Computed values

We ran MEAM (force field) on FeCr3 in Pm-3n and found that its bulk modulus is 188 GPa. We ran DFT (PBEsol) on Ba3Sc2Cr2As2O5 in I4/mmm (-3% biaxial strain in the (100) plane, other dimensions held) (remark: doubtful: two programs disagree under PBEsol) and found that its strain energy Es is 21.00 meV/atom. When Hf3MgN in Pm-3m is calculated with MS0, the heat of formation is -0.66 eV/atom. We ran DFT (LDA) on NaC in Immm and found that its heat of formation is 0.36 eV/atom. As measured, Na2C2 (I41/acd) has a formation enthalpy of 17.16 kJ/mol (powder, 298.15 K, National Bureau of Standards selected value from thermochemical measurements). When ordered Ge0.5Si0.5O2 in I41md (-1.5% biaxial strain in the (001) plane) is calculated with r²SCAN0, the calculated E_gap is 6.78 eV. When Li4FeAs2 in Immm is calculated with DFT (PBEsol), the heat of formation is -0.17 eV/atom. When AlHf3 in Pm-3n is calculated with HISS (remark: doubtful: the average over energy may be far from the value at the Fermi level itself, and can even change the other way), the D(E) averaged from about 0.2 eV below to about 0.2 eV above EF is 0.817 states/eV per atom. We ran hybrid DFT (HSE06) on Co2BeSi in P4/mmm and found that its mean atomic volume is 9.2 A^3/atom. We ran RPA@r²SCAN on AgCoMo2 in Pmm2 (remark: doubtful: it includes the strain energy of another functional's geometry) and found that its heat of formation is 0.42 eV/atom. We ran vdW-DF2 on ZrSPo in Pnma and found that its mean atomic volume is 31.9 A^3/atom. We ran PET-MAD-S 1.6 (machine-learned potential) on ordered YTe0.5S0.5 in R-3m and found that its G_Hill is 39.12 GPa, its VRH Young's modulus is 99.05 GPa, its energy relative to the P63/mmc phase is 26.98 meV/atom, its νH is 0.266, its polycrystalline P-wave velocity is 4.683 km s⁻¹ and its transverse acoustic velocity vT in polycrystalline form is 2.644 km s⁻¹. When Zr3S2Se2Te2 in P-3m1 (P-3m1 order with 17% unlike pairs) is calculated with r²SCAN+D3(BJ), the density is 5.270 g/cm³, the average nearest-neighbor distance is 2.686 Å, the lattice parameter along the a axis is 3.803 Å and the unit-cell edge length c is 37.78 Å. When RbCsBrI in P4/mmm (-1% uniaxial strain along [100]) is calculated with DFT (PBEsol), the strain energy Es is 0.169 meV/atom and the longitudinal stress in uniaxial tension (+) or compression (−) is -0.086 GPa. We ran mBEEF on Hf2LaMg3 in P4/mmm and found that its mean atomic volume is 23.3 A^3/atom. We ran WC on MoLuN2 in R-3m and found that its calculated E_gap is 0.00 eV. We ran PET-OMAD-S (machine-learned potential) on Ga2InAs2Sb in P3m1 and found that its mean atomic volume is 26.5 A^3/atom. We ran r²SCAN+D3(BJ) on GaCuSeTe in R3m and found that its heat of formation is -0.15 eV/atom. We ran HSE06+D3 on H4GeNBr3 in R3 (on the lattice of H4GeNCl3) and found that its threshold energy for strong absorption (10 per micrometer) is 2.803 eV, its reflectance (589 nm) is 15.67 %, its index of refraction at 589 nm is 2.310, its optical extinction coefficient at a wavelength of 589 nm is 0.002, its index of refraction at 193 nm is 1.861 and its optical extinction coefficient at a wavelength of 193 nm is 0.664. We ran DFT (r2SCAN) on Zn6RuFe in Cmcm (+1.5% shear strain between [010] and [001]) and found that its magnetic moment is 0.00 μB per atom. We ran DFT (PBEsol) on LaCu6As2 in P4/mmm (on the lattice of SrCu6As2) and found that its D(E) averaged from about 0.2 eV below to about 0.2 eV above EF is 0.355 states/eV per atom. When In4AuAgYb2 in Amm2 (+3% uniaxial strain along [010], other dimensions held) is calculated with rMS-RPBEl, the D(E) averaged from about 0.2 eV below to about 0.2 eV above EF is 0.327 states/eV per atom. We ran DFT (r2SCAN) on MgCd2Sc6Al3 in C2/m and found that its elastic Debye temperature θD is 391.2 K. We ran GLLB-SC on ferroelectric LiNbO3 in R3c and found that its calculated minimum direct band gap is 6.227 eV. When it is measured, the smallest direct gap is 4.12 eV (optical absorption). When C12H6Se6 in C2/c (at 6 GPa) is calculated with r²SCAN+D3(BJ), the frequency of the lowest Γ-point optical mode (negative values denote imaginary frequencies) is 55.38 cm-1.